Calculated properties

BaCu3Mn4O12 in Im-3 by r2SCAN+U → volume 10.0 Å³ per atom
Cd2OsH6 in No. 225 by DFT (r2SCAN) → volume 9.2 Å³ per atom
Al7Sr2Si in No. 115 by DFT (r2SCAN) → volume 22.0 Å³ per atom
TcRb2I4Br2 in No. 12 by r2SCAN+rVV10 → volume 36.7 Å³ per atom
MnP2O8 in C2/c by r2SCAN+U → volume 12.4 Å³ per atom
C6H11O5N in No. 1 by r2SCAN+rVV10 → volume 7.8 Å³ per atom; vs experimental value: volume = 8.15 Å³/atom (150 K, diffraction)
InRh4S8 in F-43m by DFT (r2SCAN) → volume 19.8 Å³ per atom
NiMoZr2 in No. 123 by DFT (r2SCAN) → volume 17.5 Å³ per atom
Sn4GaZn3Sr2 in No. 115 by DFT (r2SCAN) → volume 24.8 Å³ per atom
Ir12Y2P7 in No. 147 by DFT (r2SCAN) → volume 14.8 Å³ per atom
Al2Cu3Pd3 in No. 47 by DFT (r2SCAN) → volume 13.3 Å³ per atom
CrW in No. 221 by DFT (r2SCAN) → volume 13.7 Å³ per atom
HfIn in P2/m by DFT (r2SCAN) → volume 21.5 Å³ per atom
ZrW14Mo in Cmmm by DFT (r2SCAN) → volume 16.1 Å³ per atom
YNi3Pt2 in P6/mmm by DFT (r2SCAN) → volume 15.3 Å³ per atom
Bi2YO4F in No. 123 by DFT (r2SCAN) → volume 15.4 Å³ per atom
NiAu14In in Amm2 by DFT (r2SCAN) → volume 17.3 Å³ per atom
Ni6NbTi in No. 187 by DFT (r2SCAN) → volume 11.7 Å³ per atom
Ce2S3F in No. 72 by DFT (r2SCAN) → volume 23.6 Å³ per atom
Ga3PtSr2 in No. 25 by DFT (r2SCAN) → volume 24.9 Å³ per atom
CuLuSrSeS2 in No. 63 by DFT (r2SCAN) → volume 22.4 Å³ per atom
InTaP2O8 in No. 12 by DFT (r2SCAN) → volume 15.8 Å³ per atom
CePb3Tl2Se6 in No. 12 by r2SCAN+rVV10 → volume 29.6 Å³ per atom
NaAsF6 (sodium hexafluoroarsenate(V)) in No. 225 by DFT (r2SCAN) → volume 16.1 Å³ per atom
CuH4P2O6 in P21/c by DFT (r2SCAN) → volume 10.5 Å³ per atom
RuCrV2 in No. 123 by DFT (r2SCAN) → volume 13.1 Å³ per atom
Al2V3N in No. 213 by DFT (r2SCAN) → volume 11.9 Å³ per atom
C12H15ClN2OS in No. 2 by r2SCAN+rVV10 → volume 10.1 Å³ per atom
Rb2Pt3NpS6 in Fmmm by r2SCAN+rVV10 → volume 24.4 Å³ per atom
Fe2AcCl8 in No. 2 by r2SCAN+U+rVV10 → volume 26.9 Å³ per atom
C16H13ClFN3O2S in No. 2 by r2SCAN+rVV10 → volume 10.3 Å³ per atom
Ni11As8 in No. 92 by DFT (r2SCAN) → volume 13.3 Å³ per atom; vs experimental value: volume = 13.56 Å³/atom (diffraction)